Computed values

| Crystal | Space group | Case | Functional | Remark | Result | lab value |
|---|---|---|---|---|---|---|
| CdGe2SnO5 | P3m1, #156 | with the lattice vectors of ZnGe2SnO5 | DFT (LDA) | - | DOS within ~0.2 eV of EF 0.102 states/eV per atom | - |
| NbBiPb2O6 | I4/m, #87 | - | SevenNet-l3i5 (machine-learned potential) | - | E_form -1.6 eV atom⁻¹ | - |
| ordered GeZr0.5Ti0.5O3 | I4mm, #107 | - | WC | - | hole eff. mass (directional harmonic avg.) 0.606 m0 | - |
| Sc3AlIn2N6 | P31m | on the lattice of Ga3AlIn2N6 | DFT (LDA) | - | electron effective mass 0.29 m0 | - |
| ordered W0.5Mo0.5Co3 | P-6m2, #187 | biaxially strained by +0.5% in the (0001) plane | DFT (LDA) | - | net magnetic moment μ 0.1 μB per atom | - |
| ZnHfO3 | R32, #155 | - | PBE+U | - | computed band-gap energy 3.8 eV | - |
| InTe | - | 2D form, biaxially strained in plane by +2% | DFT (PBE) | - | ionization potential 5.4 eV | - |
| PbCs2F6 | Fm-3m, #225 | under 2 GPa pressure | DFT (r2SCAN) | doubtful | hole eff. mass (directional harmonic avg.) 4.670 m0 | - |
| MnCo3 | P4/mmm | - | DFT (PBEsol) | without LO-TO splitting | highest Γ-point phonon frequency 267 cm^-1 | - |
| Ga3ScO6 | R-3 | - | MACE-MPA-0+D3(BJ) (machine-learned potential) | - | bulk modulus B0 195 GPa | - |
| cubic NbSrO3 | - | - | DFT (LDA) | - | cell volume per atom 13 Å³ per atom | NbSrO3 (Pnma): volume = 13.07 Å³/atom (diffraction) |
| Pb3STe2 | I4/mmm, #139 | - | DFT (PBE) | - | computed band-gap energy 0.4 eV | - |
| NaLiNb2O6 | R3 | - | DFT (PBE) | - | cell parameter a 5.393 Å; unit cell dimension c 14.01 Å; ρ 4.402 g cm⁻³; mean nearest-neighbour distance 1.960 Å; shortest Na–X distance (X in the first shell) 2.329 Å; longest center-to-vertex distance in the Na coordination polyhedron 2.519 Å | - |
| CaSi2 | Pnma | - | PET-MAD-S 1.6 (machine-learned potential) | - | cell volume per atom 23 Å³ per atom | CaSi2 (P-3m1): volume = 22.25 Å³/atom (diffraction) |
| FeSe | - | 2D form, biaxially strained in plane by +2% | DFT (PBEsol) | doubtful; without LO-TO splitting | highest Γ-point phonon frequency 334 cm^-1 | - |
| ordered LiTa0.5Nb0.5O3 | R-3, #148 | under 2 GPa pressure | HSE06@PBE | - | computed band-gap energy 4.9 eV | - |